{"compound": "monoclinic ordered W0.75Mo0.25Te2", "space_group": "Pm", "method": "PBE+D3(BJ)", "volume per atom [Å³/atom]": 24.7}
{"compound": "orthorhombic PbSiGe2", "space_group": "Pmm2", "method": "DFT (PBEsol)", "volume per atom [Å³/atom]": 26.0}
{"compound": "orthorhombic ordered W0.5Mo0.5", "space_group": "Imma", "method": "DFT (PBEsol)", "volume per atom [Å³/atom]": 15.5}
{"compound": "orthorhombic LaRe2SiC", "space_group": "Cmcm", "method": "PET-OMat-S (machine-learned potential)", "volume per atom [Å³/atom]": 16.6}
{"compound": "Ca3NP", "space_group": "Pnma", "observed": "Ca3NP (Pm-3m): volume 21.16 Å³/atom (diffraction)", "method": "DFT (PBEsol)", "volume per atom [Å³/atom]": 20.3}
{"compound": "monoclinic Bi4Se4I3Br", "space_group": "Pm", "method": "PET-OMAD-S (machine-learned potential)", "volume per atom [Å³/atom]": 31.5}
{"compound": "L12 AlCu3", "method": "PET-OMat-S (machine-learned potential)", "volume per atom [Å³/atom]": 12.4}
{"compound": "orthorhombic SrSnO3", "space_group": "Imma", "observed": "SrSnO3 (Pnma): volume 13.07 Å³/atom (diffraction)", "method": "rigid-ion Morse (force field)", "volume per atom [Å³/atom]": 13.4}
{"compound": "vacancy-ordered double perovskite Rb2TeBr6", "space_group": "Fm-3m", "method": "DFT (PBE)", "volume per atom [Å³/atom]": 37.9}
{"compound": "monoclinic GaAlPAs", "space_group": "Cm", "method": "GFN1-xTB (tight binding)", "volume per atom [Å³/atom]": 22.2}
{"compound": "orthorhombic IrNiGaBi", "space_group": "Pmn2_1", "method": "r2SCAN meta-GGA", "volume per atom [Å³/atom]": 17.9}
{"compound": "monoclinic Sn2Ge4Te3Se3", "space_group": "Cm", "method": "DFT-LDA", "volume per atom [Å³/atom]": 25.5}
{"compound": "TiO", "space_group": "P-6m2", "observed": "TiO (Fm-3m): volume 9.11 Å³/atom (diffraction)", "method": "DFT (PBEsol)", "volume per atom [Å³/atom]": 9.4}
{"compound": "monoclinic Mg3AsBi", "space_group": "Pm", "method": "PET-MAD-S 1.6 (machine-learned potential)", "volume per atom [Å³/atom]": 27.1}
{"compound": "YMn6Sn5Ge", "space_group": "P-6m2", "method": "DFT (PBE)", "volume per atom [Å³/atom]": 17.3}
{"compound": "monoclinic ZnGeO3", "space_group": "C2/c", "method": "DFT (PBEsol)", "volume per atom [Å³/atom]": 11.2}